TiS2 (titanium disulfide) in P42/nmc, no. 137, at 8 GPa by GFN1-xTB (tight binding) => atomic volume 15.9 Å³/atom [experimental value: TiS2 (C2/m) at ambient pressure: volume = 39.12 Å³/atom (diffraction)]
ZrPtSe4 in P-3m1, no. 164 by PBE+D3(BJ) => atomic volume 22.2 Å³/atom
TiTaSe2Te2 in P-6m2, no. 187 by rev-vdW-DF2 => DOS near EF (about ±0.2 eV) 0.782 states/eV per atom
WMoO6 in P4mm, no. 99 by DFT-PBE => ΔHf -2.06 eV/atom
Mg4VN4 in P-43m, no. 215, -2.4% biaxial strain in the (110) plane by LAK => net magnetic moment μ 0.11 μB per atom
InGaAl2P4 in Pm, no. 6, +2.25% shear strain between [001] and [100] by DFT (LDA) => mean distance to the closest neighbouring atom 2.364 Å, minimum distance from Ga to its nearest neighbors 2.359 Å, maximum distance from Ga to its first-shell neighbors 2.376 Å
Cd3MgSn2O8 in Pm, no. 6, -1% biaxial strain in the (100) plane by PW91 => calculated minimum direct energy gap 1.009 eV
Y2NAs in P3m1 by DFT-PBEsol => harmonic mean of the directional hole effective masses 1.326 m_0
CdSn2ZnO4 in P4mm, no. 99 by PBE+D3(BJ) => ΔHf -1.06 eV/atom
Ge3Si in P-6m2, no. 187, -3% uniaxial strain along [0001] by Tersoff (force field) => atomic volume 21.5 Å³/atom
GeBi2Se2Te2 in R3m, no. 160 by PET-MAD-S 1.6 (machine-learned potential) (remark: without LO-TO splitting) => highest-frequency Γ mode without LO–TO splitting 173 1/cm
Sn2Ge3Si3 in P3m1, no. 156 by DFT (LDA) => atomic volume 23.5 Å³/atom
SnTe2 (tin ditelluride) in Fd-3m, no. 227 by rSCAN => DOS near EF (about ±0.4 eV) 0.524 states/eV per atom
SiGe in Imm2, no. 44 by DFT (LDA) => G_Hill 61.60 GPa, Hill-averaged Young's modulus 149.0 GPa
Th2N2BrCl in P21/m, no. 11, +3% biaxial strain in the (001) plane by DFT-PBEsol => ΔE vs. the undeformed cell 14.97 meV per atom, average of the two in-plane principal stresses (tension taken as positive) 3.798 GPa
GaAlP2 in Cm by MACE-MPA-0 (machine-learned potential) => atomic volume 20.9 Å³/atom
HfNb7N8 in Cmmm, no. 65 by PET-OMAD-S (machine-learned potential) (remark: without LO-TO splitting) => highest-frequency Γ mode without LO–TO splitting 635 1/cm
orthorhombic perovskite strontium zirconate in Pnma, no. 62, +1.5% biaxial strain in the (001) plane by SevenNet-l3i5+D3(BJ) (machine-learned potential) => ΔE vs. the undeformed cell 4.980 meV per atom, average of the two in-plane principal stresses (tension taken as positive) 3.759 GPa
LiGaO2 (lithium gallate) in P4/mmm, no. 123 by DFT (LDA) => atomic volume 8.0 Å³/atom [experimental value: LiGaO2 (Pna21): volume = 10.75 Å³/atom (diffraction)]
Ba4HfZrPb2O12 in P4/mmm by DFT-r2SCAN => me* 0.20 m_0
AuBiTe2 in P3m1 by PBEsol+D3(BJ) => DOS near EF (about ±0.2 eV) 0.294 states/eV per atom, Fermi-surface average of vF 4.564 10⁵ m/s
NiPt in R-3m, +3% shear strain between [0001] and [11-20] by DFT-PBE => net magnetic moment μ 0.50 μB per atom [experimental value: unstrained NiPt (disordered, Fm-3m): saturation moment per atom = 0.25 μB (disordered, vibrating sample magnetometer)]
Mn2SnS4 in Cmmm, no. 65, +1.2% biaxial strain in the (001) plane by DFT-r2SCAN => net magnetic moment μ 0.00 μB per atom
rutile tin dioxide, +2% biaxial strain in the (001) plane by DFT-PBE => atomic volume 13.0 Å³/atom [experimental value: unstrained SnO2 (P42/mnm): volume = 11.97 Å³/atom (diffraction)]
Fe2Ni5 in R-3m, no. 166 by EAM (force field) => G_Hill 76.60 GPa, Hill-averaged Young's modulus 202.0 GPa, elastic constant C11 286.0 GPa, elastic constant C12 121.0 GPa, elastic constant C13 109.7 GPa, elastic constant C33 442.9 GPa
Pb2ZrFeO6 in Fm-3m, no. 225 by DFT-r2SCAN => DOS near EF (about ±0.2 eV) 0.386 states/eV per atom, spin polarization near EF -99.99 %, maximum local spin moment 1.704 Bohr magnetons
ZrTa3Si4 in Pmm2, no. 25 by PET-OMat-S (machine-learned potential) (remark: without LO-TO splitting) => highest-frequency Γ mode without LO–TO splitting 393 1/cm
Ca2TiMoO6 in Fm-3m, no. 225 by SevenNet-l3i5 (machine-learned potential) => minimum optical phonon frequency ω_min at the Γ point (imaginary modes negative) -215.9 1/cm
Hf2GeSiO8 in I-4m2, no. 119, on the lattice of Hf2SnSiO8 by DFT-PBEsol => G_Hill 83.22 GPa, Hill-averaged Young's modulus 214.1 GPa, elastic constant C11 310.1 GPa, elastic constant C12 53.02 GPa, elastic constant C13 115.7 GPa, elastic constant C33 325.9 GPa
rock-salt AgCl in Fm-3m by PET-OMAD-S (machine-learned potential) (remark: without LO-TO splitting) => highest-frequency Γ mode without LO–TO splitting 117 1/cm [experimental value: highest zone-centre phonon = 105 cm⁻¹ (290 K, far-infrared reflection)]
3C-germanium carbide by DFT-r2SCAN => calculated energy band gap 1.90 eV
ScVC2 in R-3m, no. 166 by PET-OMat-S (machine-learned potential) => ΔHf -0.48 eV/atom